Simulation summary

| crystal | space group | case | method | remark | result | observed |
|---|---|---|---|---|---|---|
| LaPt2Sn2 | P21/m | temperature: 1200 | PET-MAD, by heating in classical dynamics | - | temperature of its mean structure's first change of symmetry in dynamics under a universal potential 788 K | - |
| monoclinic CsP2O4N | #8 | - | r2SCAN | - | net magnetic moment 0.00 μB per atom | - |
| Mg3W2B10 | P6/mmm | - | PBE | - | formation energy -0.21 eV per atom | - |
| monoclinic thulium sulfide TmS2 | #14 | - | HSE06 | 4f levels left out | calculated band gap 1.03 eV | - |
| cubic barium strontium gold antimonide BaSrAuSb | #216 | - | PBE | - | density 6.76 g/cm³; energy above competing phases 10 meV/atom; cohesive energy 3.25 eV/atom | - |
| cubic strontium silver oxide SrAg6O8 | #225 | - | r2SCAN | - | density 5.71 g/cm³; energy above competing phases 59 meV/atom; cohesive energy 3.32 eV/atom; states at Fermi level 0.52 per eV per atom | - |
| monoclinic yttrium zirconium fluoride YZrF7 | #11 | - | PBE | - | volume 16.0 Å³ per atom | - |
| orthorhombic intermetallic LuPaIr2 | #59 | - | r2SCAN | - | volume 20.7 Å³ per atom | - |
| rutile MnF2 | P42/mnm | - | HSE06 | - | narrowing of the HSE06 gap on aligning the spins 1.13 eV; HSE06 gap with parallel spins 3.68 eV | - |
| tetragonal intermetallic Au4Al | #124 | - | r2SCAN | - | volume 17.6 Å³ per atom | Au4Al (P213): volume = 16.59 Å³/atom (diffraction) |
| orthorhombic rhodium niobium oxide RhNbO4 | #35 | - | r2SCAN | - | volume 11.2 Å³ per atom | - |
| tetragonal rubidium vanadium fluoride Rb2VF6 | #139 | - | r2SCAN+U | - | formation energy -3.16 eV per atom | - |
| monoclinic potassium iron fluoride KFeF3 | #12 | - | r2SCAN | - | density 3.54 g/cm³; energy above competing phases 46 meV/atom; cohesive energy 4.28 eV/atom | - |
| tetragonal lead hafnium oxide Pb2HfO4 | #139 | - | HSE06 | - | calculated least direct gap 2.82 eV; density 10.05 g/cm³; energy above competing phases 157 meV/atom | - |
| rhombohedral Si2ON2 | #146 | - | HSE06 | - | calculated least direct gap 6.48 eV | - |
| monoclinic Si2H5Cl3 | #8 | - | r2SCAN+D4 | - | net magnetic moment 0.00 μB per atom | - |